Crystal  Space group  Case  Functional  Remark  Result  experiment
WC  No. 216  -  DFT (PBE)  -  DOS near E_F (about ±0.4 eV) 0.560 states/eV per atom  -
InGaSe₂  No. 12  freestanding sheet, 4 layers thick  HSE06@PBE  -  electron affinity χ 4.2 eV  -
NaLiO  P63/mmc  neutral O interstitial, 24-atom cell, from the pure elements  MACE-MPA-0 (machine-learned potential)  -  formation enthalpy -0.5 eV  -
TaNbO5  Pm  neutral Ta interstitial, 28-atom cell, from the pure elements  DFT-LDA  -  formation enthalpy 1.0 eV  -
In₃GaTe₂SeS  No. 8  -  PBEsol+D3(BJ)  doubtful: it includes the strain energy of another functional's geometry  mixing enthalpy with respect to Cm In₄Te₂SeS and Cm Ga₄Te₂SeS -3.574 meV atom⁻¹  -
cubic SrF₂  -  -  PBEsol+D3(BJ)  -  calculated E_g 7.0 eV  -
SnSi3  P3m1  -  GFN1-xTB (tight binding)  -  mean atomic volume 24 Å³ per atom  -
(001) WMo surface  No. 74  t_film = 13.5 Å  DFT (PBEsol)  -  work function φ 4.8 eV  -
Sn4As3  R-3m  (10-11) surface, 3.5 Å film  DFT (PBE)  -  work function φ 4.2 eV  -
ZrTiO₄  No. 13  -  SevenNet-l3i5 (machine-learned potential)  -  mean atomic volume 13 Å³ per atom  -
Al₅As₃Sb₂  No. 5  -  DFT-LDA  -  calculated width of the largest electronic gap close to E_F 1.241 eV; calculated E_LUMO − E_HOMO 1.241 eV  -
(001) FePtSi₂ surface  No. 4  t_film = 4.7 Å  DFT (PBE)  doubtful  electron affinity χ 4.9 eV  -
Ge₂BiGaTe₅  No. 156  -  rev-vdW-DF2  -  DOS near E_F (about ±0.4 eV) 0.376 states/eV per atom  -
Ge₄SSe₃  No. 6  -  rev-vdW-DF2  -  heat of formation -0.3 eV atom⁻¹  -
In2Al3As4Sb  R3m  -  PET-MAD-S 1.6 (machine-learned potential)  without LO-TO splitting  ω_max(Γ) 379 cm⁻¹  -
In₄Se₃S  No. 156  neutral sulfur vacancy, relative to the pure elements, supercell of 32 atoms  PBE+D3(BJ)  doubtful  formation enthalpy 2.6 eV  -
MgMn₂O₄  No. 70  tin replacing manganese, 1 out of 8  DFT (PBE)  -  total magnetization of the cell 3.093 μ_B; largest local magnetic moment (spin contribution) 4.625 μ_B  -
GaSe  P-6m2  sheet, 3 layers  PBE+D3(BJ)  -  IP 5.3 eV  GaSe (P-6m2): ionisation energy 5.4 eV (ultraviolet photoemission in ultrahigh vacuum)
(100) tetragonal SrHfO₃ surface  -  t_film = 5.7 Å  r2SCAN meta-GGA  -  electron affinity χ 1.3 eV  -
cubic antiperovskite Li₃OCl  -  selenium replacing chlorine, 1 out of 8  DFT (PBE)  doubtful: it includes the strain energy of another functional's geometry  substitutional energy 2.7 eV  -
ScTaS₆  No. 6  -  DFT-LDA  -  lowest optical-branch frequency at the BZ center (negative for an imaginary mode) 72.69 cm⁻¹  -
CdSnO3  C2/m  N substituting for O (next to 3 Cd and 1 Sn), 8.33% N  DFT-LDA  -  total magnetization of the cell 1.053 μ_B; largest local magnetic moment (spin contribution) 0.718 μ_B  -
PdSe2  Pa-3  (110) surface, 8.8 Å film  DFT (PBE)  -  work function φ 4.9 eV  PdSe2 (puckered pentagonal layered, Pbca): work function 4.88 eV (film, 20 layers, Kelvin probe force microscopy)
(11-20) Ga₅P₄As surface  No. 160  t_film = 5.8 Å  DFT (PBEsol)  -  IP 5.3 eV  -